Calculated properties

[RPBE] tetragonal CeCu2Si2 (No. 139): mean atomic volume = 16.8 Å³/atom [expt.: volume = 16.59 Å³/atom (198 K, diffraction)]
[vdW-DF3-opt2] tetragonal BiOI (No. 129): mean atomic volume = 24.6 Å³/atom [expt.: volume = 24.34 Å³/atom (295 K, diffraction)]
[GGA-PBEsol] rhombohedral LuFe2O4 (No. 166) (remark: in its own antiferromagnetic order): magnetic moment per atom = 0.00 μB per atom [expt.: saturation moment per atom = 0.4143 μB (charge-ordered layered rhombohedral-derived, magnetisation)]
[optB88-vdW] calcite-type VBO3 (R-3c): V spin moment = 1.59 μB
[r²SCAN] Nb2SnC MAX phase: mean atomic volume = 15.9 Å³/atom
[BLYP] orthorhombic BaEr2ZnO5 (No. 62): high-frequency dielectric constant = 4.38
[optB86b-vdW] ICl (P21/c): lattice constant a = 11.769 angstrom, lattice parameter b = 4.291 angstrom, c-axis length = 11.812 angstrom, lattice angle β = 116.87 °
[AM05] cerussite (PbCO3) (Pnma): lattice constant a = 6.196 angstrom, lattice parameter b = 5.178 angstrom, c-axis length = 8.491 angstrom [expt.: a = 6.147, b = 5.183, c = 8.499 Å (diffraction, on the paper's own axes)]
[vdW-DF3-opt2] olivine-type Mg2GeSe4: lattice constant a = 13.476 angstrom, lattice parameter b = 7.845 angstrom, c-axis length = 6.349 angstrom
[B3LYP] B2 HfCo (Pm-3m): mean atomic volume = 16.7 Å³/atom [expt.: volume = 15.84 Å³/atom (diffraction)]
[B3LYP] alpha-Bi2O2(SeO3): mean atomic volume = 17.4 Å³/atom [expt.: volume = 15.91 Å³/atom (293 K, diffraction)]
[r²SCAN+rVV10] C15 ZrMo2 (No. 227): E_coh = 6.12 eV/atom